1. GaAlN2 (R-3m), at 8 GPa: PBEsol on HSE06 bands + spin-orbit coupling spherically averaged electron mobility μ$_n$ (300 K) 603.2 cm²/Vs, μ$_e$,ab (300 K) 575.1 cm²/Vs, c-axis component of the electron mobility tensor at 300 K 659.2 cm²/Vs, one-third of the trace of the hole mobility tensor at 300 K 46.56 cm²/Vs, basal-plane hole mobility at 300 K 46.38 cm²/Vs, out-of-plane (c-axis) hole mobility at 300 K 46.91 cm²/Vs [measured: Al0.5Ga0.5N (alloy, P63mc): electron mobility = 33.6 cm²/(V s) (film, doped, 1.4e+18 carriers per cm³, 295 K, Hall mobility, van der Pauw Hall effect), electron mobility = 74 cm²/(V s) (film, 4.4e+18 carriers per cm³, n-type, Si-In co-doped); Al0.5Ga0.5N (alloy, wurtzite, P63mc): hole mobility = 2.7 cm²/(V s) (film, 2.2e+17 carriers per cm³, p-type, Mg-doped, on AlN/sapphire template)]
2. zinc blende CdSe: PBEsol on HSE06 bands + spin-orbit coupling spherically averaged electron mobility μ$_n$ (300 K) 755.3 cm²/Vs, directionally averaged electron mobility in the plane of the applied strain at T = 300 K 755.3 cm²/Vs, μ$_e$ at 300 K (⊥ strained plane) 755.3 cm²/Vs, one-third of the trace of the hole mobility tensor at 300 K 47.43 cm²/Vs, 300 K average hole mobility in the plane of the applied strain 47.43 cm²/Vs, hole mobility μ$_⊥$ at 300 K (perpendicular to the strain plane) 47.43 cm²/Vs [measured: electron mobility = 500 cm²/(V s) (β, single crystal, 300 K, largest measured, nearly pure), hole mobility = 10 cm²/(V s) (zincblende, intrinsic)]
3. ZnAlAsSe (R3m, no. 160), -0.5% biaxial strain in the (0001) plane: PBEsol on HSE06 bands + spin-orbit coupling spherically averaged electron mobility μ$_n$ (300 K) 1051 cm²/Vs, directionally averaged electron mobility in the plane of the applied strain at T = 300 K 987.2 cm²/Vs, μ$_e$ at 300 K (⊥ strained plane) 1179 cm²/Vs, one-third of the trace of the hole mobility tensor at 300 K 150.6 cm²/Vs, 300 K average hole mobility in the plane of the applied strain 198.9 cm²/Vs, hole mobility μ$_⊥$ at 300 K (perpendicular to the strain plane) 54.02 cm²/Vs
4. Sc2InAlN4 (R-3m): PBEsol on HSE06 bands + spin-orbit coupling spherically averaged electron mobility μ$_n$ (300 K) 236.8 cm²/Vs, μ$_e$,ab (300 K) 240.4 cm²/Vs, c-axis component of the electron mobility tensor at 300 K 229.6 cm²/Vs, longitudinal electron mobility (parallel to stress, 300 K) 229.6 cm²/Vs, average electron mobility perpendicular to the stress at 300 K 240.4 cm²/Vs, one-third of the trace of the hole mobility tensor at 300 K 131.0 cm²/Vs
5. 2H-WS2 (P63/mmc), +3% uniaxial strain along [11-20]: PBEsol on HSE06 bands + spin-orbit coupling spherically averaged electron mobility μ$_n$ (300 K) 370.0 cm²/Vs, longitudinal electron mobility (parallel to stress, 300 K) 512.0 cm²/Vs, average electron mobility perpendicular to the stress at 300 K 299.0 cm²/Vs, one-third of the trace of the hole mobility tensor at 300 K 1129 cm²/Vs, 300 K mobility of holes in the loading direction 1619 cm²/Vs, mean transverse hole mobility μ$_h$ (⊥ loading axis, T = 300 K) 884.6 cm²/Vs
6. SrMgAsH (P3m1, no. 156): PBEsol on HSE06 bands + spin-orbit coupling spherically averaged electron mobility μ$_n$ (300 K) 89.36 cm²/Vs, μ$_e$,ab (300 K) 104.1 cm²/Vs, c-axis component of the electron mobility tensor at 300 K 59.80 cm²/Vs, one-third of the trace of the hole mobility tensor at 300 K 65.62 cm²/Vs, basal-plane hole mobility at 300 K 74.09 cm²/Vs, out-of-plane (c-axis) hole mobility at 300 K 48.67 cm²/Vs
7. Mg$_3$BN$_3$ (P4/mmm, no. 123), -1.6% biaxial strain in the (001) plane: PBEsol on HSE06 bands + spin-orbit coupling spherically averaged electron mobility μ$_n$ (300 K) 188.5 cm²/Vs, directionally averaged electron mobility in the plane of the applied strain at T = 300 K 227.2 cm²/Vs, μ$_e$ at 300 K (⊥ strained plane) 111.1 cm²/Vs
8. Ga2AlBN4 (P-42m), +2.25% shear strain between [100] and [001]: PBEsol on HSE06 bands + spin-orbit coupling spherically averaged electron mobility μ$_n$ (300 K) 775.0 cm²/Vs, one-third of the trace of the hole mobility tensor at 300 K 79.40 cm²/Vs
9. RbLi2As (R-3m): PBEsol on HSE06 bands + spin-orbit coupling spherically averaged electron mobility μ$_n$ (300 K) 127.0 cm²/Vs, μ$_e$,ab (300 K) 112.1 cm²/Vs, c-axis component of the electron mobility tensor at 300 K 156.6 cm²/Vs, one-third of the trace of the hole mobility tensor at 300 K 27.79 cm²/Vs, basal-plane hole mobility at 300 K 39.82 cm²/Vs, out-of-plane (c-axis) hole mobility at 300 K 3.727 cm²/Vs
10. ordered CdS$_{0.5}$Se$_{0.5}$ (P$\bar{4}$m2, no. 115), +3% biaxial strain in the (110) plane: PBEsol on HSE06 bands + spin-orbit coupling spherically averaged electron mobility μ$_n$ (300 K) 530.0 cm²/Vs, directionally averaged electron mobility in the plane of the applied strain at T = 300 K 531.4 cm²/Vs, μ$_e$ at 300 K (⊥ strained plane) 527.4 cm²/Vs, one-third of the trace of the hole mobility tensor at 300 K 60.48 cm²/Vs, 300 K average hole mobility in the plane of the applied strain 46.16 cm²/Vs, hole mobility μ$_⊥$ at 300 K (perpendicular to the strain plane) 89.11 cm²/Vs
11. GeS (P3m1), +2% biaxial strain in the (0001) plane: PBEsol on HSE06 bands + spin-orbit coupling spherically averaged electron mobility μ$_n$ (300 K) 92.67 cm²/Vs, directionally averaged electron mobility in the plane of the applied strain at T = 300 K 101.7 cm²/Vs, μ$_e$ at 300 K (⊥ strained plane) 74.71 cm²/Vs
12. RbLiZnSe2 (I-4m2): PBEsol on HSE06 bands + spin-orbit coupling (remark: doubtful) spherically averaged electron mobility μ$_n$ (300 K) 136.7 cm²/Vs, μ$_e$,ab (300 K) 145.9 cm²/Vs, c-axis component of the electron mobility tensor at 300 K 118.2 cm²/Vs
13. LiGaS2 (P-4m2): PBEsol on HSE06 bands + spin-orbit coupling spherically averaged electron mobility μ$_n$ (300 K) 256.3 cm²/Vs, μ$_e$,ab (300 K) 257.0 cm²/Vs, c-axis component of the electron mobility tensor at 300 K 254.9 cm²/Vs, one-third of the trace of the hole mobility tensor at 300 K 14.48 cm²/Vs, basal-plane hole mobility at 300 K 16.00 cm²/Vs, out-of-plane (c-axis) hole mobility at 300 K 11.44 cm²/Vs
14. InAl$_2$N$_3$ (I$\bar{4}$m2, no. 119), +1% biaxial strain in the (001) plane: PBEsol on HSE06 bands + spin-orbit coupling spherically averaged electron mobility μ$_n$ (300 K) 808.0 cm²/Vs, directionally averaged electron mobility in the plane of the applied strain at T = 300 K 767.1 cm²/Vs, μ$_e$ at 300 K (⊥ strained plane) 889.9 cm²/Vs, one-third of the trace of the hole mobility tensor at 300 K 21.80 cm²/Vs, 300 K average hole mobility in the plane of the applied strain 22.50 cm²/Vs, hole mobility μ$_⊥$ at 300 K (perpendicular to the strain plane) 20.40 cm²/Vs
15. TlGaAlP$_3$ (P3m1, no. 156): PBEsol on HSE06 bands + spin-orbit coupling spherically averaged electron mobility μ$_n$ (300 K) 2149 cm²/Vs, μ$_e$,ab (300 K) 2284 cm²/Vs, c-axis component of the electron mobility tensor at 300 K 1878 cm²/Vs, one-third of the trace of the hole mobility tensor at 300 K 159.4 cm²/Vs, basal-plane hole mobility at 300 K 224.6 cm²/Vs, out-of-plane (c-axis) hole mobility at 300 K 28.98 cm²/Vs
16. ordered Ga$_{0.75}$Al$_{0.25}$N (P3m1, no. 156): PBEsol on HSE06 bands + spin-orbit coupling spherically averaged electron mobility μ$_n$ (300 K) 1310 cm²/Vs, μ$_e$,ab (300 K) 1367 cm²/Vs, c-axis component of the electron mobility tensor at 300 K 1195 cm²/Vs, directionally averaged electron mobility in the plane of the applied strain at T = 300 K 1367 cm²/Vs, μ$_e$ at 300 K (⊥ strained plane) 1195 cm²/Vs, one-third of the trace of the hole mobility tensor at 300 K 42.68 cm²/Vs [measured: Ga0.75Al0.25N (alloy, amorphous): electron mobility = 63.1 cm²/(V s) (film, 4.6e+10 carriers per cm³, Hall mobility, undoped, pulsed laser deposited)]
17. Al2PSb (R3m): PBEsol on HSE06 bands + spin-orbit coupling spherically averaged electron mobility μ$_n$ (300 K) 917.4 cm²/Vs, μ$_e$,ab (300 K) 1017 cm²/Vs, c-axis component of the electron mobility tensor at 300 K 718.3 cm²/Vs, directionally averaged electron mobility in the plane of the applied strain at T = 300 K 1017 cm²/Vs, μ$_e$ at 300 K (⊥ strained plane) 718.3 cm²/Vs
18. MgZnTe2 (R3m): PBEsol on HSE06 bands + spin-orbit coupling (remark: doubtful) spherically averaged electron mobility μ$_n$ (300 K) 673.8 cm²/Vs, μ$_e$,ab (300 K) 732.0 cm²/Vs, c-axis component of the electron mobility tensor at 300 K 557.2 cm²/Vs, directionally averaged electron mobility in the plane of the applied strain at T = 300 K 732.0 cm²/Vs, μ$_e$ at 300 K (⊥ strained plane) 557.2 cm²/Vs, one-third of the trace of the hole mobility tensor at 300 K 65.62 cm²/Vs
19. MgO (Fm-3m), +1.5% uniaxial strain along [111]: PBEsol on HSE06 bands + spin-orbit coupling spherically averaged electron mobility μ$_n$ (300 K) 312.8 cm²/Vs, longitudinal electron mobility (parallel to stress, 300 K) 316.4 cm²/Vs, average electron mobility perpendicular to the stress at 300 K 311.1 cm²/Vs [measured: unstrained MgO (Fm-3m): electron mobility = 10 cm²/(V s)]
20. AlB$_2$N$_3$ (Cm, no. 8), at 8 GPa: PBEsol on HSE06 bands + spin-orbit coupling spherically averaged electron mobility μ$_n$ (300 K) 100.5 cm²/Vs
21. chalcopyrite MgSiP$_2$ (I$\bar{4}$2d, no. 122): PBEsol on HSE06 bands + spin-orbit coupling spherically averaged electron mobility μ$_n$ (300 K) 498.9 cm²/Vs, μ$_e$,ab (300 K) 533.4 cm²/Vs, c-axis component of the electron mobility tensor at 300 K 430.2 cm²/Vs, one-third of the trace of the hole mobility tensor at 300 K 261.1 cm²/Vs, basal-plane hole mobility at 300 K 216.9 cm²/Vs, out-of-plane (c-axis) hole mobility at 300 K 349.3 cm²/Vs
22. ordered YSc$_{0.5}$In$_{0.5}$N$_2$ (Pmm2, no. 25), -2.4% uniaxial strain along [001]: PBEsol on HSE06 bands + spin-orbit coupling spherically averaged electron mobility μ$_n$ (300 K) 209.4 cm²/Vs, longitudinal electron mobility (parallel to stress, 300 K) 303.3 cm²/Vs, average electron mobility perpendicular to the stress at 300 K 162.6 cm²/Vs, one-third of the trace of the hole mobility tensor at 300 K 103.3 cm²/Vs, 300 K mobility of holes in the loading direction 208.2 cm²/Vs, mean transverse hole mobility μ$_h$ (⊥ loading axis, T = 300 K) 50.80 cm²/Vs
23. tetragonal GeS2 (I-42d): PBEsol on HSE06 bands + spin-orbit coupling spherically averaged electron mobility μ$_n$ (300 K) 22.89 cm²/Vs, μ$_e$,ab (300 K) 19.56 cm²/Vs, c-axis component of the electron mobility tensor at 300 K 29.54 cm²/Vs, one-third of the trace of the hole mobility tensor at 300 K 34.00 cm²/Vs, basal-plane hole mobility at 300 K 29.27 cm²/Vs, out-of-plane (c-axis) hole mobility at 300 K 43.45 cm²/Vs
24. InAlS$_3$ (R3m, no. 160): PBEsol on HSE06 bands + spin-orbit coupling spherically averaged electron mobility μ$_n$ (300 K) 49.24 cm²/Vs, μ$_e$,ab (300 K) 60.58 cm²/Vs, c-axis component of the electron mobility tensor at 300 K 26.55 cm²/Vs, directionally averaged electron mobility in the plane of the applied strain at T = 300 K 60.58 cm²/Vs, μ$_e$ at 300 K (⊥ strained plane) 26.55 cm²/Vs
25. Al3NPAs (Imm2), -3% biaxial strain in the (001) plane: PBEsol on HSE06 bands + spin-orbit coupling (remark: doubtful) spherically averaged electron mobility μ$_n$ (300 K) 1151 cm²/Vs, directionally averaged electron mobility in the plane of the applied strain at T = 300 K 972.3 cm²/Vs, μ$_e$ at 300 K (⊥ strained plane) 1509 cm²/Vs, one-third of the trace of the hole mobility tensor at 300 K 48.09 cm²/Vs, 300 K average hole mobility in the plane of the applied strain 71.33 cm²/Vs, hole mobility μ$_⊥$ at 300 K (perpendicular to the strain plane) 1.631 cm²/Vs
26. Sc$_2$S$_2$Te (Immm, no. 71), +3% biaxial strain in the (100) plane: PBEsol on HSE06 bands + spin-orbit coupling spherically averaged electron mobility μ$_n$ (300 K) 42.47 cm²/Vs, directionally averaged electron mobility in the plane of the applied strain at T = 300 K 46.16 cm²/Vs, μ$_e$ at 300 K (⊥ strained plane) 35.10 cm²/Vs, one-third of the trace of the hole mobility tensor at 300 K 115.7 cm²/Vs, 300 K average hole mobility in the plane of the applied strain 59.59 cm²/Vs, hole mobility μ$_⊥$ at 300 K (perpendicular to the strain plane) 227.9 cm²/Vs
27. In$_2$AlN$_3$ (P$\bar{3}$m1, no. 164): PBEsol on HSE06 bands + spin-orbit coupling spherically averaged electron mobility μ$_n$ (300 K) 1317 cm²/Vs, μ$_e$,ab (300 K) 1262 cm²/Vs, c-axis component of the electron mobility tensor at 300 K 1428 cm²/Vs, directionally averaged electron mobility in the plane of the applied strain at T = 300 K 1262 cm²/Vs, μ$_e$ at 300 K (⊥ strained plane) 1428 cm²/Vs, one-third of the trace of the hole mobility tensor at 300 K 70.18 cm²/Vs
28. GeC (R$\bar{3}$m, no. 166), -1.5% biaxial strain in the (10-10) plane: PBEsol on HSE06 bands + spin-orbit coupling (remark: doubtful) spherically averaged electron mobility μ$_n$ (300 K) 478.3 cm²/Vs, directionally averaged electron mobility in the plane of the applied strain at T = 300 K 513.6 cm²/Vs, one-third of the trace of the hole mobility tensor at 300 K 822.5 cm²/Vs, 300 K average hole mobility in the plane of the applied strain 966.2 cm²/Vs, hole mobility μ$_⊥$ at 300 K (perpendicular to the strain plane) 535.1 cm²/Vs
29. Sc$_2$Te$_3$ (P$\bar{3}$m1, no. 164): PBEsol on HSE06 bands + spin-orbit coupling spherically averaged electron mobility μ$_n$ (300 K) 73.28 cm²/Vs, μ$_e$,ab (300 K) 79.76 cm²/Vs, c-axis component of the electron mobility tensor at 300 K 60.31 cm²/Vs, one-third of the trace of the hole mobility tensor at 300 K 197.8 cm²/Vs, basal-plane hole mobility at 300 K 258.5 cm²/Vs, out-of-plane (c-axis) hole mobility at 300 K 76.48 cm²/Vs
30. LiScC (F$\bar{4}$3m, no. 216): PBEsol on HSE06 bands + spin-orbit coupling spherically averaged electron mobility μ$_n$ (300 K) 266.2 cm²/Vs, longitudinal electron mobility (parallel to stress, 300 K) 266.2 cm²/Vs, average electron mobility perpendicular to the stress at 300 K 266.2 cm²/Vs, one-third of the trace of the hole mobility tensor at 300 K 48.08 cm²/Vs, 300 K mobility of holes in the loading direction 48.08 cm²/Vs, mean transverse hole mobility μ$_h$ (⊥ loading axis, T = 300 K) 48.08 cm²/Vs
31. CdZn2S2Se (I-4m2): PBEsol on HSE06 bands + spin-orbit coupling spherically averaged electron mobility μ$_n$ (300 K) 473.4 cm²/Vs, μ$_e$,ab (300 K) 471.0 cm²/Vs, c-axis component of the electron mobility tensor at 300 K 478.1 cm²/Vs, one-third of the trace of the hole mobility tensor at 300 K 52.27 cm²/Vs, basal-plane hole mobility at 300 K 58.65 cm²/Vs, out-of-plane (c-axis) hole mobility at 300 K 39.52 cm²/Vs
32. SiAsH (P3m1, no. 156): PBEsol on HSE06 bands + spin-orbit coupling spherically averaged electron mobility μ$_n$ (300 K) 313.1 cm²/Vs, μ$_e$,ab (300 K) 408.5 cm²/Vs, c-axis component of the electron mobility tensor at 300 K 122.3 cm²/Vs